crystal; space group; system; theory; result; experiment
Ba2AlNbO6; Fm-3m, cubic; under 3 GPa pressure; HISS+SOC; computed smallest direct gap 5.217 eV; -
Cd5S3Te2; I-4m2; -2.25% uniaxial strain along [001], other dimensions held; HSE06; "computed smallest direct gap 1.426 eV; energy relative to the unstrained cell 2.767 meV/atom; uniaxial stress, positive in tension -1.363 GPa"; -
Cd6Zn2SSe7; P3m1, trigonal; (0001) biaxial strain, ε = +4.5%; HSE06; "computed smallest direct gap 1.530 eV; energy relative to the unstrained cell 29.00 meV/atom; mean in-plane stress, positive in tension 3.626 GPa"; -
hexagonal delafossite YCuO2; -; -0.8% [0001] uniaxial strain; DD-RSH-CAM; computed smallest direct gap 5.135 eV; -
Zn8SeTe7; P3m1, trigonal; (10-10) plane strained biaxially by -3%, remaining dimensions unchanged; HSE06; "computed smallest direct gap 1.649 eV; energy relative to the unstrained cell 19.80 meV/atom; mean in-plane stress, positive in tension -3.985 GPa"; -
Cs2PbBrI3; Immm, orthorhombic; (001) biaxial strain, ε = +1.6%; HSE06; computed smallest direct gap 2.553 eV; -
NaSnAlF6; P1; -; HSE06; "computed smallest direct gap 5.870 eV; hole mass (harmonic mean over directions) 2.051 m_e"; -
Cd2HgSeTe2; Cm, monoclinic; shear strain of +3.38% between the [001] and [010] directions; MN15-L; computed smallest direct gap 0.424 eV; -
Zn2STe; P-4m2, tetragonal; -1.6% [001] uniaxial strain; DD-PBE0; computed smallest direct gap 1.809 eV; -
CdZnS2; P3m1, trigonal; -; r2SCAN; computed smallest direct gap 1.871 eV; -
BaCaSe2; P63/mmc, hexagonal; -; PBEsol+D3(BJ); computed smallest direct gap 2.494 eV; -
Al3PSb2; I-4m2, tetragonal; -; r2SCAN; computed smallest direct gap 1.190 eV; -
Mo3WO12; Cm, monoclinic; (001) biaxial strain, ε = +2.4%; vdW-DF3-opt2; computed smallest direct gap 1.670 eV; -
CsLi2P; R-3m, rhombohedral; same cell size and shape as CsLi2As; r2SCANh; computed smallest direct gap 1.510 eV; -
Ag2WS4; I-42m, tetragonal; -; DD-RSH-CAM; computed smallest direct gap 2.983 eV; -
ZnCdSn2P3As; P1, triclinic; (001) biaxial strain, ε = +1%; DD-r2SCANH; computed smallest direct gap 1.089 eV; -
MgCd2ZnSe4; Pm, monoclinic; under 0.5 GPa pressure; optB88-vdW; computed smallest direct gap 0.926 eV; -
BSF; P3m1, trigonal; -; SOGGA; computed smallest direct gap 4.500 eV; -
MgZnO2; P3m1, trigonal; +4.5% strain along [0001], no Poisson relaxation; M06-2X; computed smallest direct gap 6.549 eV; MgZnO2 (alloy, P63mc): band gap = 4.5 eV (film)
Cs2PbZn2S4; C2/m, monoclinic; -; r2SCAN; computed smallest direct gap 2.169 eV; -
LiAgF2; P63/mmc; -; evGW0@r2SCAN; computed smallest direct gap 4.959 eV; -
K3AuC4N4; R3c, rhombohedral; -; evGW@r2SCAN; computed smallest direct gap 7.931 eV; -
Al2PAs; C2/m, monoclinic; -; TPSSh; computed smallest direct gap 1.109 eV; -
K2Na3H5; C2/m; -; r2SCAN; computed smallest direct gap 3.915 eV; -
Ga3AsSb2; Pmm2, orthorhombic; -; TASK; computed smallest direct gap 0.574 eV; -
YCuSnSe2S; Cc, monoclinic; (100) biaxial strain, ε = +1.2%; GW (G₀W₀@r2SCAN); computed smallest direct gap 1.978 eV; -
ScAgSeTe; R-3m, rhombohedral; under 0.5 GPa pressure; DD-r2SCANH; computed smallest direct gap 1.992 eV; -
defect chalcopyrite CdIn2Te4; -; under 2 GPa pressure; r2SCAN; computed smallest direct gap 1.396 eV; CdIn2Te4 (I-4) at ambient pressure: smallest direct gap = 1.25 eV
BaAgP; P63/mmc; -; r2SCAN+D3(BJ); computed smallest direct gap 0.752 eV; -
In2Al2PAs3; R3m; -; HISS; computed smallest direct gap 1.634 eV; -
Ga3AlN3As; R3m, rhombohedral; -; HSE06; computed smallest direct gap 0.369 eV; -
AlSeF; C2/m, monoclinic; -; DD-RSH-CAM; computed smallest direct gap 5.617 eV; -